Simulation summary

formula & space group & case & theory & volume [Å^3/atom] & observed \\
\hline
β-MgAgSb & - & - & MACE-MPA-0 (machine-learned potential) & 23 & MgAgSb (I-4c2): volume 22.27 Å³/atom (diffraction) \\
tetragonal WSi2 & I4/mmm & -2.4% biaxial strain in the (001) plane & MACE-MPA-0 (machine-learned potential) & 13 & unstrained WSi2 (I4/mmm): volume 13.48 Å³/atom (diffraction) \\